{"formula": "Cs3K2AuBi2", "sg": "R-3m", "xc": "DFT (r2SCAN)", "a-axis length [Å]": 6.330, "lattice constant c [Å]": 29.99, "ρ [g/cm^3]": 5.228, "average nearest-neighbor distance ⟨dNN⟩ [Å]": 3.388, "d_min(Cs–first shell) [Å]": 3.751, "first-shell Cs bond distance (max.) [Å]": 4.541}
{"formula": "C31H19N3", "sg": "Cc", "case": "-1% biaxial strain parallel to (001)", "xc": "rVV10", "a-axis length [Å]": 16.39, "b lattice parameter [Å]": 13.90, "lattice constant c [Å]": 9.244, "ρ [g/cm^3]": 1.372, "average nearest-neighbor distance ⟨dNN⟩ [Å]": 1.169, "d_min(N–first shell) [Å]": 1.166}
{"formula": "LaNiO2", "sg": "P4/mmm", "case": "+0.8% uniaxial strain along [001]", "expt.": "unstrained LaNiO2 (infinite-layer tetragonal, P4/mmm): a = 3.958, c = 3.363 Å (300 K, powder XRD)", "xc": "DFT (r2SCAN)", "a-axis length [Å]": 3.941, "lattice constant c [Å]": 3.402, "ρ [g/cm^3]": 7.217, "average nearest-neighbor distance ⟨dNN⟩ [Å]": 2.129, "d_min(O–first shell) [Å]": 1.970, "first-shell O bond distance (max.) [Å]": 1.970}
{"formula": "C10H6S2", "sg": "P-1", "case": "under 1.5 GPa pressure", "xc": "HSE06+D3", "a-axis length [Å]": 5.621, "b lattice parameter [Å]": 7.366, "lattice constant c [Å]": 9.361, "ρ [g/cm^3]": 1.677, "average nearest-neighbor distance ⟨dNN⟩ [Å]": 1.218, "d_min(S–first shell) [Å]": 1.715}
{"formula": "VRh8", "sg": "I4/mmm", "case": "under 6 GPa pressure", "xc": "DFT (r2SCAN)", "a-axis length [Å]": 7.994, "lattice constant c [Å]": 3.754, "ρ [g/cm^3]": 12.10, "average nearest-neighbor distance ⟨dNN⟩ [Å]": 2.616, "d_min(V–first shell) [Å]": 2.623, "first-shell V bond distance (max.) [Å]": 2.640}
{"formula": "KHBr2", "sg": "R-3m", "xc": "hybrid DFT (HSE06)", "a-axis length [Å]": 5.188, "lattice constant c [Å]": 19.26, "ρ [g/cm^3]": 2.218, "average nearest-neighbor distance ⟨dNN⟩ [Å]": 2.110}
{"formula": "ZrMoSi", "sg": "Pnma", "xc": "DFT (r2SCAN)", "a-axis length [Å]": 6.988, "b lattice parameter [Å]": 3.525, "lattice constant c [Å]": 8.219, "ρ [g/cm^3]": 7.062, "average nearest-neighbor distance ⟨dNN⟩ [Å]": 2.599, "d_min(Zr–first shell) [Å]": 2.750}
{"formula": "Ba3Nb2TiO9", "sg": "P-3m1", "xc": "DFT (r2SCAN)", "a-axis length [Å]": 5.752, "lattice constant c [Å]": 7.047, "ρ [g/cm^3]": 6.495, "average nearest-neighbor distance ⟨dNN⟩ [Å]": 2.197, "d_min(O–first shell) [Å]": 2.021, "first-shell O bond distance (max.) [Å]": 2.053}
{"formula": "CrPd5Te", "sg": "P4/mmm", "case": "under 16 GPa pressure", "xc": "DFT (r2SCAN)", "a-axis length [Å]": 3.854, "lattice constant c [Å]": 7.295, "ρ [g/cm^3]": 10.91, "average nearest-neighbor distance ⟨dNN⟩ [Å]": 2.631, "d_min(Te–first shell) [Å]": 2.600, "first-shell Te bond distance (max.) [Å]": 2.600}
{"formula": "TiFe2In", "sg": "P4/mmm", "case": "up-up-down-down spin configuration", "xc": "DFT (PBEsol)", "a-axis length [Å]": 3.006, "lattice constant c [Å]": 5.991, "ρ [g/cm^3]": 8.419, "average nearest-neighbor distance ⟨dNN⟩ [Å]": 2.553}
{"formula": "GeIn4STe6", "sg": "P-3m1", "case": "-1% biaxial strain in the (0001) plane", "xc": "r2SCAN+rVV10", "a-axis length [Å]": 4.144, "lattice constant c [Å]": 23.54, "ρ [g/cm^3]": 6.307, "average nearest-neighbor distance ⟨dNN⟩ [Å]": 2.872, "d_min(Ge–first shell) [Å]": 2.935, "first-shell Ge bond distance (max.) [Å]": 2.935}
{"formula": "PbSnO3", "sg": "Fd-3m", "case": "at 2 GPa", "expt.": "PbSnO3 (phase not stated) at ambient pressure: density 8.1 g/cm³; PbSnO3 (Fd-3m) at ambient pressure: a = 10.719 Å (diffraction)", "xc": "DFT (r2SCAN)", "a-axis length [Å]": 10.57, "ρ [g/cm^3]": 8.407, "average nearest-neighbor distance ⟨dNN⟩ [Å]": 2.160, "d_min(O–first shell) [Å]": 2.053, "first-shell O bond distance (max.) [Å]": 2.053, "relative volume change [%]": -1.393}
{"formula": "CaMn2Sb2", "sg": "P-3m1", "case": "+3% biaxial strain parallel to (0001)", "expt.": "unstrained CaMn2Sb2 (P-3m1): a = 4.52, c = 7.456 Å (single crystal, 120 K, single-crystal XRD)", "xc": "DFT (PBEsol)", "remark": "not the ground state", "a-axis length [Å]": 4.299, "lattice constant c [Å]": 7.360, "ρ [g/cm^3]": 5.546, "average nearest-neighbor distance ⟨dNN⟩ [Å]": 2.695, "d_min(Ca–first shell) [Å]": 3.149, "first-shell Ca bond distance (max.) [Å]": 3.149}
{"formula": "Hf2VSe4Te2", "sg": "C2/m", "xc": "r2SCAN+D3(BJ)", "a-axis length [Å]": 14.47, "b lattice parameter [Å]": 3.714, "lattice constant c [Å]": 8.942, "ρ [g/cm^3]": 7.084, "average nearest-neighbor distance ⟨dNN⟩ [Å]": 2.649, "β (conventional cell) [°]": 107.3}
{"formula": "Mn2Rh3Ge", "sg": "P-3m1", "case": "under 3 GPa pressure", "xc": "DFT (PBEsol)", "a-axis length [Å]": 4.216, "lattice constant c [Å]": 5.176, "ρ [g/cm^3]": 10.24, "average nearest-neighbor distance ⟨dNN⟩ [Å]": 2.575, "d_min(Rh–first shell) [Å]": 2.573, "first-shell Rh bond distance (max.) [Å]": 2.598}
{"formula": "ordered Mg0.25Hg0.75S", "sg": "R3m", "case": "[1-100] axis strained uniaxially by -1%", "xc": "hybrid DFT (HSE06)", "a-axis length [Å]": 4.125, "lattice constant c [Å]": 40.58, "ρ [g/cm^3]": 6.237, "average nearest-neighbor distance ⟨dNN⟩ [Å]": 2.519, "d_min(S–first shell) [Å]": 2.450, "first-shell S bond distance (max.) [Å]": 2.565}
{"formula": "Ti2WPt3", "sg": "P3m1", "case": "under 6 GPa pressure", "xc": "DFT (PBEsol)", "a-axis length [Å]": 2.771, "lattice constant c [Å]": 13.43, "ρ [g/cm^3]": 16.07, "average nearest-neighbor distance ⟨dNN⟩ [Å]": 2.683, "d_min(Ti–first shell) [Å]": 2.648, "first-shell Ti bond distance (max.) [Å]": 2.844}
{"formula": "Si7GeSn6", "sg": "Imm2", "case": "under 8 GPa pressure", "xc": "DFT (r2SCAN)", "a-axis length [Å]": 4.042, "b lattice parameter [Å]": 4.077, "lattice constant c [Å]": 40.37, "ρ [g/cm^3]": 4.899, "average nearest-neighbor distance ⟨dNN⟩ [Å]": 2.454, "d_min(Ge–first shell) [Å]": 2.534}
{"formula": "Hf4SnS9Se", "sg": "P3m1", "case": "under 2 GPa pressure", "xc": "HSE06+D3", "a-axis length [Å]": 3.604, "lattice constant c [Å]": 28.82, "ρ [g/cm^3]": 6.149, "average nearest-neighbor distance ⟨dNN⟩ [Å]": 2.533, "d_min(Se–first shell) [Å]": 2.637, "first-shell Se bond distance (max.) [Å]": 2.637}
{"formula": "C20H8N2S4", "sg": "P2_1", "case": "under 3 GPa pressure", "expt.": "C20H8N2S4 (P21): a = 12.581 Å (single crystal, 298 K, single-crystal X-ray diffraction, on the paper's own axes)", "xc": "rVV10", "a-axis length [Å]": 12.55, "b lattice parameter [Å]": 3.682, "lattice constant c [Å]": 15.31, "ρ [g/cm^3]": 1.902, "average nearest-neighbor distance ⟨dNN⟩ [Å]": 1.281, "d_min(S–first shell) [Å]": 1.735}
{"formula": "V3SnO8", "sg": "P2", "xc": "DFT (r2SCAN)", "a-axis length [Å]": 4.540, "b lattice parameter [Å]": 5.509, "lattice constant c [Å]": 4.938, "ρ [g/cm^3]": 5.372, "average nearest-neighbor distance ⟨dNN⟩ [Å]": 1.865, "β (conventional cell) [°]": 90.63}
{"formula": "Ti2S2SeTe", "sg": "Pm", "xc": "r2SCAN+rVV10", "a-axis length [Å]": 6.053, "b lattice parameter [Å]": 3.383, "lattice constant c [Å]": 6.936, "ρ [g/cm^3]": 4.513, "average nearest-neighbor distance ⟨dNN⟩ [Å]": 2.486, "β (conventional cell) [°]": 108.3}
{"formula": "Mg2RuCu", "sg": "P4/mmm", "case": "+3% biaxial strain parallel to (110)", "xc": "DFT (r2SCAN)", "a-axis length [Å]": 4.182, "lattice constant c [Å]": 3.525, "ρ [g/cm^3]": 5.751, "average nearest-neighbor distance ⟨dNN⟩ [Å]": 2.735, "d_min(Ru–first shell) [Å]": 2.735, "first-shell Ru bond distance (max.) [Å]": 3.033}
{"formula": "SnGeSSe", "sg": "P2_1/m", "case": "-1% biaxial strain parallel to (001)", "xc": "r2SCAN+rVV10", "a-axis length [Å]": 4.400, "b lattice parameter [Å]": 3.859, "lattice constant c [Å]": 11.27, "ρ [g/cm^3]": 5.249, "average nearest-neighbor distance ⟨dNN⟩ [Å]": 2.520, "d_min(Ge–first shell) [Å]": 2.432}
{"formula": "C2F4", "sg": "P21/c", "case": "at 2 GPa", "xc": "HSE06+D3", "a-axis length [Å]": 4.332, "b lattice parameter [Å]": 5.875, "lattice constant c [Å]": 6.094, "ρ [g/cm^3]": 2.436, "average nearest-neighbor distance ⟨dNN⟩ [Å]": 1.315}
{"formula": "Cs2TeO2F4", "sg": "I4/mmm", "case": "under 1 GPa pressure", "xc": "hybrid DFT (HSE06)", "remark": "doubtful: two programs disagree under PBEsol", "a-axis length [Å]": 6.197, "average nearest-neighbor distance ⟨dNN⟩ [Å]": 2.165, "d_min(F–first shell) [Å]": 1.938, "first-shell F bond distance (max.) [Å]": 1.938, "relative volume change [%]": -5.655}
{"formula": "Ti5In2N3", "sg": "R-3m", "xc": "DFT (r2SCAN)", "a-axis length [Å]": 3.064, "lattice constant c [Å]": 49.36, "ρ [g/cm^3]": 6.345, "average nearest-neighbor distance ⟨dNN⟩ [Å]": 2.267}
{"formula": "H8TiN2F6", "sg": "P-3m1", "expt.": "a = 5.92, c = 4.702 Å (diffraction)", "xc": "HSE06+D3", "a-axis length [Å]": 5.929, "lattice constant c [Å]": 4.658, "ρ [g/cm^3]": 2.318, "average nearest-neighbor distance ⟨dNN⟩ [Å]": 1.370, "d_min(F–first shell) [Å]": 1.870}
{"formula": "NiAg2CuO4", "sg": "P2/m", "case": "+1% biaxial strain parallel to (001)", "xc": "DFT (r2SCAN)", "a-axis length [Å]": 5.110, "b lattice parameter [Å]": 2.991, "lattice constant c [Å]": 6.382, "ρ [g/cm^3]": 7.149, "average nearest-neighbor distance ⟨dNN⟩ [Å]": 1.970, "d_min(Ag–first shell) [Å]": 2.064}
{"formula": "Ta4Rh", "sg": "I4/m", "case": "-1.5% biaxial strain parallel to (001)", "xc": "DFT (r2SCAN)", "a-axis length [Å]": 7.075, "lattice constant c [Å]": 3.378, "ρ [g/cm^3]": 16.24, "average nearest-neighbor distance ⟨dNN⟩ [Å]": 2.794, "d_min(Ta–first shell) [Å]": 2.794, "first-shell Ta bond distance (max.) [Å]": 2.812}
{"formula": "Nb2SC MAX phase", "sg": "P6_3/mmc", "expt.": "a = 3.297, c = 11.547 Å (300 K, powder XRD)", "xc": "DFT (PBEsol)", "a-axis length [Å]": 3.268, "lattice constant c [Å]": 11.55, "ρ [g/cm^3]": 7.145, "average nearest-neighbor distance ⟨dNN⟩ [Å]": 2.290}
{"formula": "BaPbSn2O6", "sg": "Pmm2", "case": "-4.5% biaxial strain in the (010) plane", "xc": "DFT (r2SCAN)", "a-axis length [Å]": 3.935, "b lattice parameter [Å]": 8.496, "lattice constant c [Å]": 3.934, "ρ [g/cm^3]": 8.559, "average nearest-neighbor distance ⟨dNN⟩ [Å]": 2.134, "d_min(Pb–first shell) [Å]": 2.545}